DFT results

orthorhombic ordered Ba0.5Sr0.5TiO3 (space group Amm2) was studied in SevenNet-l3i5 (machine-learned potential), where its heat of formation equals -3.1 eV atom⁻¹.
Within WC, orthorhombic ordered Nb0.75Ta0.25O2 (space group C222) is found to have a heat of formation of -2.8 eV atom⁻¹.
Within PET-OMat-S (machine-learned potential), monoclinic In6Al2N7As (space group Cm) is found to have a heat of formation of -0.2 eV atom⁻¹.
tetragonal WCo4Ni3 (space group P-4m2) was studied in PET-OMat-S (machine-learned potential), where its heat of formation equals 0.0 eV atom⁻¹.
Within PBE+D3(BJ), rhombohedral InGaPBi (space group R3m) is found to have a heat of formation of -0.1 eV atom⁻¹.
Sc3AlB2N6 (space group Cm) was studied in PET-MAD-S 1.6 (machine-learned potential), where its heat of formation equals -1.3 eV atom⁻¹.
Within PBE+D3(BJ), orthorhombic ordered In0.75Ga0.25As0.75Sb0.25 (space group Pmm2) (remark: doubtful: it includes the strain energy of another functional's geometry) is found to have a heat of formation of -0.1 eV atom⁻¹.
LiCuF2 (space group P4/mmm) was studied in PBE, where its heat of formation equals -1.8 eV atom⁻¹.
cubic ordered KTa0.5Nb0.5O3 (space group Fm-3m) was studied in SevenNet-0 (machine-learned potential), where its heat of formation equals -2.6 eV atom⁻¹.
trigonal Ga2AlN3 (space group P3m1) (P3m1 ordering, 33% unlike pairs) was studied in PET-OMat-S+D3(BJ) (machine-learned potential), where its heat of formation equals -0.9 eV atom⁻¹.
Within PET-OMAD-S (machine-learned potential), trigonal Nb3VC2N2 (space group P3m1) is found to have a heat of formation of -0.8 eV atom⁻¹.
Within r2SCAN, rhombohedral AlBNP (space group R3m) is found to have a heat of formation of -0.4 eV atom⁻¹.
rhombohedral ordered SnS1.75Se0.25 (space group R3m) was studied in r2SCAN (remark: doubtful: it includes the strain energy of another functional's geometry), where its heat of formation equals -0.5 eV atom⁻¹.
Ba3ZrTi2O9 (space group P-3m1) was studied in PBEsol, where its heat of formation equals -3.3 eV atom⁻¹.
alpha-Bi2Pd (space group C2/m) (initialized in the P-1 phase) was studied in PBE+D3(BJ), where its heat of formation equals -0.3 eV atom⁻¹.
Within PBE+U, monoclinic Sr2Cr3MnO8 (space group P2_1) is found to have a heat of formation of -2.4 eV atom⁻¹.
monoclinic VSnS4 (space group P2/m) was studied in r2SCAN+D3(BJ)-ATM (remark: doubtful: it includes the strain energy of another functional's geometry), where its heat of formation equals -0.7 eV atom⁻¹.
tetragonal HfWS5 (space group I4mm) was studied in AM05, where its heat of formation equals -0.5 eV atom⁻¹.
trigonal HfZrVN3 (space group P3m1) was studied in PBEsol (remark: doubtful), where its heat of formation equals -1.7 eV atom⁻¹.
Within PBEsol, ScGaAl2O6 (space group R3) is found to have a heat of formation of -2.9 eV atom⁻¹.
Within PBEsol, Na2KScF6 (space group Fm-3m) is found to have a heat of formation of -3.1 eV atom⁻¹.
Within SCAN, trigonal La2YLuO6 (space group P3m1) is found to have a heat of formation of -3.8 eV atom⁻¹.
Within PBEsol, rhombohedral In2Al3NAs4 (space group R3m) is found to have a heat of formation of -0.2 eV atom⁻¹.
When TiSi (Pnma) is measured, the formation enthalpy is -0.752 eV/atom (direct reaction calorimetry). cubic TiSi (space group Fm-3m) was studied in PBEsol, where its heat of formation equals -0.5 eV atom⁻¹.
hexagonal YNi3GaBi (space group P-6m2) was studied in SevenNet-l3i5 (machine-learned potential), where its heat of formation equals -0.3 eV atom⁻¹.
Within PBE, tetragonal Ca4CBr4 (space group I4/mmm) (remark: doubtful: it includes the strain energy of another functional's geometry) is found to have a heat of formation of -1.3 eV atom⁻¹.
When CoAl (Pm-3m) is measured, the formation enthalpy is -26.4 kcal/mol (298 K). Within SevenNet-0 (machine-learned potential), CoAl (space group P63/mmc) is found to have a heat of formation of -0.3 eV atom⁻¹.
Within PBEsol, tetragonal Ba3TiO5 (space group I4/mcm) is found to have a heat of formation of -2.9 eV atom⁻¹.
When ZrPd (Cm) is measured, the formation enthalpy is -122.6 kJ/mol (high-temperature mixing calorimetry at 1400 K). B2 ZrPd (space group Pm-3m) was studied in PBE, where its heat of formation equals -0.6 eV atom⁻¹.
Within PBEsol, MgCdTe2 (space group P-4m2) is found to have a heat of formation of -0.6 eV atom⁻¹.
rhombohedral K2Cd3Ga3 (space group R3m) was studied in r2SCAN (remark: doubtful: it includes the strain energy of another functional's geometry), where its heat of formation equals 0.1 eV atom⁻¹.
In4Al4N5P3 (space group Pm) was studied in PBEsol (remark: doubtful: it includes the strain energy of another functional's geometry), where its heat of formation equals -0.4 eV atom⁻¹.